Simulation summary

[r2SCAN+rVV10] TaPt2 (space group Cmcm, #63): volume = 15.9 Å³/atom; vs experiment: volume 15.90 Å³/atom (diffraction)
[r2SCAN+rVV10] tetragonal CsAgCl2: volume = 30.5 Å³/atom; vs experiment: CsAgCl2 (Cmcm): volume 29.84 Å³/atom (diffraction)